Crystal	Symmetry	Case	Theory	Result	measured
beta-molybdenum disilicide	-	-3% uniaxial deformation along [0001]	HSE	average strain perpendicular to the loading direction 0.815 %	-
CsFeO$_{6}$I	#149	at 5 gigapascals	HSE	highest spin magnetic moment among all atomic sites 1.916 μ_B; median optical transition energy 9.156 eV	-
yttrium tungsten selenide Y$_{6}$WSe$_{12}$	#148	-	GGA-PBEsol	volume 25.5 Å3/atom	-
C$_{22}$H$_{12}$S$_{4}$	#2	at 4 gigapascals	HSE06+D3	volume 9.3 Å3/atom	C22H12S4 (P-1) at ambient pressure: volume 10.92 Å³/atom (93 K, diffraction)
Co-Cu compound Co$_{5}$Cu$_{2}$	#71	-	PET-OMat-S (machine-learned potential)	arithmetic mean of the Voigt and Reuss shear moduli 76.47 GPa; aggregate Young's modulus Y (VRH) 200.7 GPa; VRH Poisson's ratio 0.312; isotropic aggregate V$_{P}$ 5.580 km s⁻¹; v$_{t}$ (polycrystal) 2.915 km s⁻¹; elastic-constant Debye temperature T$_{D}$ 435.0 K	-
Ti-Ta-Ni-Al compound TiTaNiAl$_{5}$	#123	-	GGA-PBEsol	formation enthalpy -0.26 eV/atom	-
rubidium potassium zinc sulfide RbKZnS	#216	-	GGA-PBEsol	ρ 3.152 g cm⁻³; mean nearest-neighbor separation 3.361 angstrom; a-axis length 7.763 angstrom; average nearest-neighbor distance at the 8-coordinate S site 3.361 angstrom	-
C$_{14}$H$_{10}$	#4	-	rVV10	m$_{h}$* (harmonic average over directions) 2.050 m₀	-
Pt4CoCu5	C2/m	-	DFT-LDA	net magnetic moment μ 0.25 Bohr magnetons per atom	-
beryllium cadmium oxide BeCdO$_{2}$	#122	-	PBEsol+U	calculated band gap 1.39 eV	-
NiCN$_{2}$ (nickel carbodiimide)	#63	-	GGA-PBEsol	net magnetic moment μ 0.00 Bohr magnetons per atom	-
Heusler TiNi$_{2}$Ga	-	-	r2SCAN-L	volume 12.5 Å3/atom	volume 12.71 Å³/atom (diffraction)